DFT results

We ran HSE06@PBE on the (100) surface of GeSi3 (Pmn21) (7.8 Å film, hydrogen-capped) and found that its IP is 5.2 eV.
When AuCu3-type LuPd$_3$ is calculated with PET-MAD-S 1.6 (machine-learned potential), the volume per atom is 17 Å^3/atom. As measured, it has a volume of 16.35 Å³/atom (diffraction).
We ran PBE on the (001) surface of γ-SnF$_2$ (P4$_1$2$_1$2, no. 92) (film thickness 8.2 Å) and found that its E$_{vac}$ − E$_{CBM}$ is 1.7 eV.
When the (100) surface of Ge4Si (C2/m) (17.1 Å film, hydrogen-capped) is calculated with HSEsol (remark: doubtful: the cell's symmetry or starting geometry may have kept it from a lower structure), the IP is 4.9 eV.
We ran LDA on a 2D slab of AlB$_3$N$_4$ and found that its IP is 5.9 eV.
When PdTeSe (P2$_1$3, no. 198) is calculated with r2SCAN+rVV10 (remark: doubtful: it includes the strain energy of another functional's geometry), the E$_f$ is -0.3 eV per atom.
When Sr$_4$NbSnTi$_2$O$_{12}$ (I4/mmm, no. 139) is calculated with LDA, the calculated density is 5.758 g cm⁻³, the avg. NN distance r$_{NN}$ is 2.098 Å, the lattice constant a is 5.576 Å, the lattice constant c is 15.77 Å, the mean nearest-neighbour (NN) distance of niobium for a coordination number of 6 is 1.955 Å and the mean nearest-neighbour (NN) distance of tin for a coordination number of 6 is 2.004 Å.
When the (010) surface of La2PtAu (Amm2) (3.9 Å film) is calculated with PBEsol, the work function φ is 2.6 eV.
When the (100) surface of orthorhombic ZnSiN$_2$ (Pna2$_1$, no. 33) (film thickness 7.9 Å) is calculated with HSE06@PBE, the calculated E$_g$ is 3.5 eV.
We ran PBE on the (010) surface of MgZn$_2$O$_3$ (Imm2, no. 44) (film thickness 4.9 Å) and found that its calculated E$_g$ is 1.8 eV. In the lab, MgZn2O3 (alloy, P63mc) shows a band gap of 3.99 eV (film, optical transmission).
We ran PBEsol on TiO$_2$ (Pnma, no. 62) and found that its lattice constant a is 5.917 Å, its b is 3.723 Å, its lattice constant c is 9.007 Å, its calculated density is 2.673 g cm⁻³, its avg. NN distance r$_{NN}$ is 1.824 Å and its shortest interatomic distance is 1.769 Å. Experiment gives TiO2 (phase not stated) a density of 4.26 g/cm³.
We ran PBE+D3(BJ) on a 2D slab of HfZrS$_4$ (P2$_1$/m, no. 11) (1 ML) (remark: doubtful) and found that its electron band mass is 0.47 m_0.
We ran PBE on the (100) surface of Zn5SeTe4 (I-4) (9.5 Å film) and found that its E$_{vac}$ − E$_{CBM}$ is 3.8 eV.
We ran r2SCAN+D3(BJ) on a 2D slab of MoPI (P6$_3$mc, no. 186) (1 ML) and found that its avg. NN distance r$_{NN}$ is 2.556 Å, its distance between the outermost atomic planes is 3.408 Å and its lattice constant a is 3.450 Å.
We ran PBEsol on the (11$\bar{2}$0) surface of LaNi$_2$Si (R$\bar{3}$m, no. 166) (film thickness 4.0 Å) and found that its work function φ is 3.8 eV.
When LiGaS$_2$ (I$\bar{4}$2d, no. 122) is calculated with HSE06@PBE, the calculated largest gap near E$_F$ is 3.838 eV and the calculated highest occupied to lowest unoccupied eigenvalue gap is 3.838 eV. In experiments on LiGaS2 (Pna21), the band gap is 4.15 eV.
We ran LDA on a 2D slab of SnSSe (P3m1, no. 156) (N = 3 layers) (remark: doubtful) and found that its IP is 6.0 eV.
When the (100) surface of YSc$_2$InN$_4$ (I4/mmm, no. 139) (film thickness 11.6 Å) is calculated with r²SCAN, the IP is 3.9 eV.
When the (11$\bar{2}$0) surface of Ga$_2$AlP$_3$ (P3m1, no. 156) (film thickness 5.8 Å) is calculated with PBE+D3, the E$_{vac}$ − E$_{CBM}$ is 5.0 eV.
When Al$_5$GaP$_3$As$_3$ (Cm, no. 8) is calculated with PBEsol, the calculated density is 3.351 g cm⁻³, the avg. NN distance r$_{NN}$ is 2.390 Å, the lattice constant a is 6.817 Å, the b is 11.81 Å, the lattice constant c is 6.820 Å and the β (conventional cell) is 109.5 °.
We ran LAK on the (11$\bar{2}$0) surface of Hg$_4$ZnSe$_5$ (R3m, no. 160) (film thickness 4.3 Å) and found that its E$_{vac}$ − E$_{CBM}$ is 4.0 eV.
We ran PBEsol on the (11-20) surface of TaP (P-6m2) (11.5 Å film) and found that its surface energy is 2.9 J/m^2.
We ran PBEsol on the (11$\bar{2}$0) surface of TaNbN$_2$ (P$\bar{6}$m2, no. 187) (film thickness 8.9 Å) and found that its surface energy is 2.9 J/m^2.
We ran PBE+D3 on a Sb dopant on a Si site (site 3 of 3) in SiO$_2$ (C2, no. 5) (substituted fraction x = 1/8) and found that its total spin moment m$_s$ of the cell is 1 μB and its highest spin moment of any atom is 0.221 μB.
We ran PBE on Cu$_2$Ni$_3$Sn$_2$ (C2/m, no. 12) and found that its E$_f$ is 0.1 eV per atom.
When a 2D slab of CuAlSe$_2$ (Amm2, no. 38) (1 ML) is calculated with PBE, the calculated E$_g$ is 0.0 eV. Experimentally, bulk CuAlSe2 (I-42d) has a band gap of 2.67 eV (direct).
When a neutral O vacancy (site 1 of 2) in CuAlTi2O6 (R3) (40-atom cell, from the pure elements) is calculated with PBEsol, the ΔE$_f$ is 5.0 eV.
We ran MACE-MPA-0 (machine-learned potential) on a Mg dopant on an In site (site 1 of 2) in InGa$_2$N$_3$ (P3m1, no. 156) (substituted fraction x = 1/6) and found that its energy of substitution is -1.4 eV.
We ran optB88-vdW on a Pb dopant on an Al site in AlB$_2$P$_3$ (P3m1, no. 156) (substituted fraction x = 1/4) (remark: doubtful) and found that its total spin moment m$_s$ of the cell is 0.282 μB and its highest spin moment of any atom is 0.056 μB.
When a (001) thin film of TiSi (approx. thickness 10 Å, V instead of the outermost Si) is calculated with LDA (remark: doubtful), the work function φ is 3.8 eV.
When the (110) surface of PbSnTe$_2$ (P4/mmm, no. 123) (film thickness 6.4 Å) is calculated with r²SCAN, the IP is 4.3 eV.
We ran revTPSS on a neutral Mo vacancy defect (next to 3 S and 3 Te) in Mo$_2$S$_3$Te (P3m1, no. 156) (periodic cell with 24 atoms) (remark: doubtful: the moment doesn't fit the electron count, so bands are partly filled on this k-mesh) and found that its total spin moment m$_s$ of the cell is 0.750 μB and its highest spin moment of any atom is 0.111 μB.